| compound | symmetry | system | observed | method | remark | result |
|---|---|---|---|---|---|---|
| GeSn3Si2N8 | C2 | +1.5% biaxial strain in the (001) plane | - | SevenNet-l3i5 (machine-learned potential) | - | mean atomic volume 13.1 Å³/atom |
| BaSrHf2O6 | P4/mmm | -0.8% biaxial strain in the (001) plane | - | GLLB-SC | - | theoretical lowest direct band-gap energy E_dir 6.842 eV |
| Rb2SnPbI6 | P4/mmm | - | - | GGA-PBEsol | - | density 4.408 g/cm3; mean NN distance 3.334 Å; a 8.739 Å; lattice parameter c 6.207 Å; avg. NN distance at the Rb site (12 neighbors) 4.376 Å |
| ordered AlTe0.5S0.5 | Fmmm | - | - | r²SCAN | - | density 3.446 g/cm3; mean NN distance 2.566 Å; a 6.260 Å; lattice constant b 11.21 Å; lattice parameter c 11.73 Å; d_avg (Al site to first-shell neighbours) 3.097 Å |
| ordered SnS1.75Se0.25 | R3m | +1.2% biaxial strain in the (0001) plane | - | GGA-PBEsol | - | strain energy per atom 1.788 meV/atom; average in-plane stress (tensile positive) 1.052 GPa |
| ordered CdS0.5Se0.5 | R3m | +1.5% biaxial strain in the (0001) plane, other dimensions held | - | GGA-PBEsol | - | mean NN distance 2.577 Å; smallest first-neighbour distance of sulfur 2.544 Å; distance from S to its farthest first-shell neighbor 2.582 Å |
| cubic CaTiO3 | Pm-3m | - | CaTiO3 (Pnma): electronic permittivity = 6 (300 K) | GGA-PBEsol | - | lowest optical-branch frequency at the BZ center (negative for an imaginary mode) -143.2 1/cm; orientationally averaged electronic relative permittivity εr,∞ 6.286 |
| Ta3W2C3Si2 | R3m | - | - | GGA-PBE | doubtful: it includes the strain energy of another functional's geometry | heat of formation -0.25 eV per atom |
| Sr3ZrTi2O9 | Cmmm | - | - | MACE-MPA-0+D3(BJ) (machine-learned potential) | - | mean atomic volume 12.9 Å³/atom |
| GeSiO4 | P63 | -0.5% biaxial strain in the (0001) plane | - | GGA-PBE | - | perpendicular strain ε⊥ along the (0001) normal 0.149 % |
| Ba2Hf2O5S | I4/mmm | -0.75% uniaxial strain along [110] | - | SevenNet-0 (machine-learned potential) | - | strain energy per atom 0.634 meV/atom; tension-positive uniaxial stress -1.664 GPa |
| ordered Ga0.5Al0.5P | Pmc2_1 | +1.12% shear strain between [010] and [001] | - | GLLB-SC | - | electron effective mass 0.32 m0 |
| In4Al2P3Sb3 | P3m1 | +0.75% uniaxial strain along [0001] | - | MACE-MPA-0 (machine-learned potential) | - | strain energy per atom 0.372 meV/atom; tension-positive uniaxial stress 0.549 GPa |
| PdO2 | P42/mnm | - | - | GGA-PBE | - | D(E) averaged from about 0.2 eV below to about 0.2 eV above EF 0.846 states/eV per atom |
| c-BAs | - | - | volume = 13.63 Å³/atom (diffraction) | PBE+D3 | - | mean atomic volume 13.7 Å³/atom |
| WRe | Cmmm | - | - | SevenNet-l3i5 (machine-learned potential) | - | mean atomic volume 15.6 Å³/atom |
| NaAgH2O2 | P2_12_12 | - | - | GGA-PBEsol | - | theoretical lowest direct band-gap energy E_dir 2.288 eV |
| SnVGe2 | P-4m2 | on the lattice of SnSiGe2 | - | LAK | - | net spin moment 0.25 μ_B/atom |
| KYAu10 | P6/mmm | - | - | PET-OMAD-S (machine-learned potential) | - | mean atomic volume 20.1 Å³/atom |
| Cu2GaAlO4 | P-3m1 | on the lattice of Cu2InAlO4 | - | GW (G0W0 from PBE) | - | theoretical lowest direct band-gap energy E_dir 2.576 eV |
| HfZr3Se8 | P1 | - | - | HSE06@PBE | - | theoretical bandgap energy 1.26 eV |
| TiMo3Ge8 | Pm | -2% uniaxial strain along [100] | - | GGA-PBEsol | - | D(E) averaged from about 0.4 eV below to about 0.4 eV above EF 0.371 states/eV per atom; strain energy per atom 4.539 meV/atom; tension-positive uniaxial stress -4.694 GPa |
| 2H-SiC | - | -1.2% uniaxial strain along [1-100] | unstrained SiC (3-layer polytype, F-43m): highest zone-centre phonon = 795 cm⁻¹ (Raman) | GGA-PBEsol | without LO-TO splitting | highest-frequency Γ mode without LO–TO splitting 830 1/cm |
| Pb2TiNbO6 | Pmm2 | - | - | MACE-MPA-0 (machine-learned potential) | - | mean atomic volume 13.7 Å³/atom |